Computed values

| Formula | Symmetry | Method | Volume [Å³ per atom] | lab value |
|---|---|---|---|---|
| Zr$_{2}$Ga | I4/mcm | r2SCAN | 20 | volume = 20.39 Å³/atom (diffraction) |
| Ti$_{4}$CrGe$_{3}$ | P$\bar{3}$1m | r2SCAN | 15 | - |
| Zn$_{2}$GeSiN$_{4}$ | P2$_{1}$ | r2SCAN | 11 | - |
| Ba$_{6}$Y$_{2}$Al$_{4}$O$_{15}$ | P2/c | r2SCAN | 16 | - |